Calculated properties

With HSE06 hybrid DFT, we obtain for Pd<sub>4</sub>In<sub>3</sub>Sn<sub>3</sub> (#13) a volume per atom of 20.5 Å³/atom. Calculations on CuGa<sub>2</sub>SbS<sub>2</sub> (#119) with PET-MAD-S 1.6 (machine-learned potential) yield a Hill-averaged shear modulus G<sub>H</sub> of 32.31 GPa, an aggregate Young's modulus Y (VRH) of 83.15 GPa, a C11 of 116.8 GPa, a C12 of 29.46 GPa, a C13 of 51.67 GPa and a C33 of 86.34 GPa. Calculations on Ti<sub>3</sub>MoCo<sub>2</sub>Cu<sub>2</sub> (#99) with r2SCAN meta-GGA yield an electronic DOS in a window of about ±0.2 eV centered on the Fermi energy of 0.524 states/eV per atom, a Hill-averaged shear modulus G<sub>H</sub> of 72.81 GPa, an aggregate Young's modulus Y (VRH) of 192.5 GPa, a C11 of 301.8 GPa, a C12 of 103.4 GPa and a C13 of 145.7 GPa. With AM05, we obtain for Li<sub>3</sub>Y<sub>3</sub>Pd<sub>2</sub>PtSi<sub>3</sub> (#44) (remark: doubtful) a m<sub>h</sub>* (harmonic average over directions) of 0.274 m_0. With rigid-ion Morse (force field), we obtain for Al2SiO5 (Pnnm) (at 4 GPa) a volume per atom of 10.3 Å³/atom. In the lab, Al2SiO5 (Pnnm) at ambient pressure shows a volume of 10.70 Å³/atom (298 K, diffraction). With M08-HX, we obtain for PbZrN<sub>2</sub> (#166) a calculated smallest direct gap of 4.159 eV. With M06-SX, we obtain for Cd5HgS3Te3 (Cm) (+1.6% biaxial strain in the (001) plane) a calculated smallest direct gap of 1.193 eV. Calculations on Pt<sub>3</sub>TeSe<sub>5</sub> (#146) with HSE06+D3(BJ) yield a calculated energy gap of 0.00 eV. Calculations on PbSnZnSe<sub>3</sub> (#107) (at 1 GPa) with PET-MAD-S 1.6 (machine-learned potential) yield a volume per atom of 25.6 Å³/atom. Calculations on Nb<sub>4</sub>ZnC<sub>2</sub>As (#187) (-1.5% biaxial strain in the (0001) plane) with r2SCAN meta-GGA yield an out-of-plane strain normal to (0001) of 1.475 %. Calculations on C2H12Ga2N2 (P21/c) (at 4 GPa) with DFT-LDA yield a m<sub>e</sub>* of 1.42 m_0. With DFT (PBEsol), we obtain for CaIr<sub>2</sub>In<sub>2</sub> (#139) (started as Fmmm) a formation energy per atom of -0.25 eV/atom. Calculations on TaTi<sub>2</sub>S<sub>2</sub>Se<sub>4</sub> (#8) (on the lattice of TaSn2S2Se4) with rVV10 yield an electronic DOS in a window of about ±0.2 eV centered on the Fermi energy of 0.640 states/eV per atom, a spin polarization near E<sub>F</sub> of 84.13 % and a largest on-site spin moment of 0.406 μB. With DFT (PBEsol), we obtain for Ta<sub>5</sub>VCo<sub>10</sub> (#71) (-1.5% biaxial strain in the (001) plane) a calculated energy gap of 0.00 eV. Calculations on BaReF<sub>6</sub> (#148) with HSE06 hybrid DFT (remark: doubtful) yield a m<sub>e</sub>* of 3.21 m_0. With HSE06 hybrid DFT, we obtain for Pb<sub>3</sub>MoO<sub>6</sub> (#12) (-3% biaxial strain in the (001) plane, other dimensions held) a ⟨d<sub>NN</sub>⟩ of 2.049 Å, a shortest O–X distance (X in the first shell) of 1.852 Å and a maximum distance from O to its first-shell neighbors of 1.933 Å.